Compound  Symmetry  Case  Method  Volume per atom [Å³ per atom]  expt.
CoNiAu$_2$Sn$_4$  P2/m  (100)-plane biaxial strain: +3%  r2SCAN meta-GGA  20  -
3R-CuInO$_2$  -  -  GGA-PBE  14  volume = 13.60 Å³/atom (diffraction)
weberite-type Y$_3$TaO$_7$  C222$_1$  uniaxial [010] strain of +1%  CHGNet 0.3.0 (machine-learned potential)  14  unstrained Y3TaO7 (C2221): volume = 13.17 Å³/atom (diffraction)
CuO  P42/mmc  -  r2SCAN meta-GGA  11  CuO (C2/c): volume = 9.85 Å³/atom (diffraction)